First-principles data

Formula	Space group	Case	Functional	Remark	Result	expt.
Al₃As₃GaSb	Pm	-	DFT-PBEsol	-	bulk modulus B_0 66 GPa	-
thortveitite-type In2Ge2O7	C2/m	(110) surface, 5.3 Å film	DFT-PBE	-	surface energy per unit area 0.80 J/m²	-
GaInO₃	R3̄	(0001) surface plane, 9.4 Å thick film	DFT-PBEsol	-	IP 6.45 eV	-
Nb₂S₅Se₃Sn₂	Cm	-	r2SCAN+rVV10	-	volume 23.6 Å³ per atom	-
MoSe₄W	Pm	two-dimensional structure, 2L	PBE+D3(BJ)	-	average nearest-neighbor distance ⟨d_NN⟩ 2.533 Å; thickness t measured between outermost atomic centres 9.745 Å; avg. interlayer spacing 6.383 Å	-
α-PbO2-type GeO2	Pbcn	neutral H interstitial, 24-atom cell, Ge-rich	PET-OMAD-S (machine-learned potential)	-	formation energy E_f 0.74 eV	-
ScGeSbTe4	R3m	neutral Sc-on-Sb antisite, 28-atom cell	DFT (LDA)	doubtful	near-Fermi-level density of states (DOS, window half-width ≈ 0.4 eV) 0.180 states/eV per atom	-
β-HgS	F-43m	(110) surface, 8.3 Å film	vdW-DF-cx	-	IP 5.66 eV	HgS (phase not stated): ionisation energy 5.9 eV (photoelectric threshold)
Cd5STe4	R3m	(11-20) surface, 8.9 Å film	DFT-PBE	-	E_vac − E_CBM 3.42 eV	-
B1 indium(III) nitride	-	(001) surface plane, 4.7 Å thick film	DFT (LDA)	doubtful	work function Φ 4.54 eV	-
CdMgS₂	P3m1	(112̄0) surface plane, 6.1 Å thick film	DFT (LDA)	-	E_vac − E_CBM 3.92 eV	-
beta-gallium(II) selenide	-	two-dimensional structure, 4L	PBE+D3(BJ)	-	computed direct gap E_g,dir 1.173 eV	bulk GaSe (P63/mmc): smallest direct gap 1.97 eV (powder, diffuse reflectance)